| Compound | Space group | Method | Elastic shear modulus [GPa] | Elastic modulus [GPa] | experiment |
|---|---|---|---|---|---|
| Nb₃Mo | Fm3̄m | DFT (r2SCAN) | 28 | 81 | - |
| cupric oxide | P4/mbm | r2SCAN+U | 38 | 106 | CuO (C2/c): shear modulus = 47 GPa (polycrystal, measured elastic data extrapolated to full density), Young's modulus = 125 GPa (polycrystal, measured elastic data extrapolated to full density) |
| Sr3Zr2O7 | I4/mmm | DFT (r2SCAN) | 80 | 202 | - |
| Co6PdPt | P4/mmm | DFT (r2SCAN) | 99 | 258 | - |
| LuY₃Cu₄Ge₂Si₂ | Cmcm | r2SCAN+rVV10 | 63 | 157 | - |
| Ti₃V₁₀O₁₆ | R3̄m | r2SCAN+U | 75 | 196 | - |
| Ni₇Zn | Fm3̄m | DFT (PBEsol) | 96 | 251 | - |
| CoNi₄PdB₂ | Pmn2₁ | DFT (PBEsol) | 79 | 215 | - |